At the PET-OMAD-S (machine-learned potential) level, Mo1 V3 W1 [Cmcm] shows an isotropic aggregate VS of 2.033 km s⁻¹ and a θD^el of 285.2 K. According to HISS, MgZn5S2Te4 [Cm] has an isotropic aggregate VS of 2.326 km s⁻¹ and a θD^el of 261.4 K. At the PET-OMat-S (machine-learned potential) level, Cd5 S2 Se2 Te2 Zn1 [Cm] shows an isotropic aggregate VS of 1.757 km s⁻¹ and a θD^el of 190.2 K. According to HSE06+D3(BJ), Al4 Hf1 N4 Zr1 [P2/m] has an isotropic aggregate VS of 4.489 km s⁻¹ and a θD^el of 664.8 K. At the DFT-PBEsol level, Cd2 Hg1 Te4 Zn1 [Pm] shows an isotropic aggregate VS of 1.573 km s⁻¹ and a θD^el of 164.6 K. According to DFT-PBEsol, Ir1 Pr1 Si1 [P4/nmm] has an isotropic aggregate VS of 2.268 km s⁻¹ and a θD^el of 280.6 K. According to PET-OMat-S (machine-learned potential), La4Pt2Si5Ge [Fmm2] has an isotropic aggregate VS of 2.666 km s⁻¹ and a θD^el of 313.3 K. According to SevenNet-0 (machine-learned potential), Cd1 Mg2 Se2 Te1 [Cc] has an isotropic aggregate VS of 1.846 km s⁻¹ and a θD^el of 198.7 K. At the PET-OMAD-S (machine-learned potential) level, Al1 In1 Na2 S1 Se3 [P1] shows an isotropic aggregate VS of 1.520 km s⁻¹ and a θD^el of 170.2 K. At the DFT-PBEsol level, Sr2FeAuP2 [P-6m2] (remark: not the ground state) shows an isotropic aggregate VS of 2.382 km s⁻¹ and a θD^el of 284.4 K. At the r2SCAN+rVV10 level, S2 Sn2 Te1 [C2/m] shows an isotropic aggregate VS of 1.716 km s⁻¹ and a θD^el of 192.5 K. According to HISS, Al2Si2SO5 [Cm] has an isotropic aggregate VS of 5.282 km s⁻¹ and a θD^el of 771.8 K. According to DFT-PBEsol, Sc2AlIn3Se6 [Cm] has an isotropic aggregate VS of 2.141 km s⁻¹ and a θD^el of 246.6 K. At the HSE03 level, Br2 Cl2 K1 Na2 Tl1 [P2/m] shows an isotropic aggregate VS of 1.612 km s⁻¹ and a θD^el of 172.2 K. At the MACE-MPA-0 (machine-learned potential) level, Ir3 Rh3 Ta1 V2 Zn3 [Imm2] shows an isotropic aggregate VS of 2.557 km s⁻¹ and a θD^el of 352.7 K. According to PET-OMat-S (machine-learned potential), BaCaMg6La4 [I4/mmm] has an isotropic aggregate VS of 2.051 km s⁻¹ and a θD^el of 212.0 K. According to hybrid DFT (HSE06), La2 Ni1 Sb1 [Amm2] has an isotropic aggregate VS of 2.016 km s⁻¹ and a θD^el of 221.4 K. At the PET-OMAD-S (machine-learned potential) level, Au6 Sb3 Se1 Te2 [Cm] shows an isotropic aggregate VS of 1.315 km s⁻¹ and a θD^el of 156.4 K. According to DFT-PBEsol, Bi1 Li2 S4 Sb1 [P2/m] has an isotropic aggregate VS of 2.435 km s⁻¹ and a θD^el of 295.2 K. According to DFT-PBEsol, K1 Na1 S1 [P4/nmm] has an isotropic aggregate VS of 2.591 km s⁻¹ and a θD^el of 284.4 K. At the DFT (r2SCAN) level, Ba1 S2 Sn1 [P21/m] shows an isotropic aggregate VS of 1.821 km s⁻¹ and a θD^el of 196.2 K. Measurements on Ba1 S2 Sn1 (monoclinic, P21/c) find a Debye temperature of 198 K (powder, calorimetric, heat capacity). At the SevenNet-0 (machine-learned potential) level, Cu4Si2S4TeSe [Cm] shows an isotropic aggregate VS of 2.092 km s⁻¹ and a θD^el of 259.2 K. According to DFT (LDA), Al3 As1 Sb2 [P3m1] has an isotropic aggregate VS of 2.798 km s⁻¹ and a θD^el of 311.7 K. According to DFT-PBEsol, As1 O3 Y1 [R3m] has an isotropic aggregate VS of 2.280 km s⁻¹ and a θD^el of 296.6 K. At the DFT-PBEsol level, Ge1 Hf1 O8 Sn2 [Cmmm] shows an isotropic aggregate VS of 3.680 km s⁻¹ and a θD^el of 540.6 K. At the hybrid DFT (HSE06) level, Ag1 Au3 Li4 Se4 [C2/m] (remark: doubtful: it relaxed to a cell whose proportions differ from the given one's by over 8%) shows an isotropic aggregate VS of 1.174 km s⁻¹ and a θD^el of 140.2 K. According to DFT-PBEsol, Ca6 S4 Se1 [C2/m] has an isotropic aggregate VS of 3.542 km s⁻¹ and a θD^el of 400.5 K. At the DFT-PBEsol level, Al1 As3 Ga3 Sb1 [Pm] shows an isotropic aggregate VS of 2.739 km s⁻¹ and a θD^el of 313.8 K. According to Stillinger-Weber (force field), Hg6 S2 Se3 Te1 [P1] has an isotropic aggregate VS of 1.549 km s⁻¹ and a θD^el of 170.7 K. At the MACE-MPA-0 (machine-learned potential) level, Mg1 Rh4 Zn3 Zr4 [I4mm] shows an isotropic aggregate VS of 2.498 km s⁻¹ and a θD^el of 324.0 K. At the DFT-PBEsol level, CsGaH2 [Cmcm] shows an isotropic aggregate VS of 1.355 km s⁻¹ and a θD^el of 162.9 K. According to MACE-MPA-0 (machine-learned potential), Ag1 Co3 Nb1 Ni1 [R3m] has an isotropic aggregate VS of 3.051 km s⁻¹ and a θD^el of 434.0 K.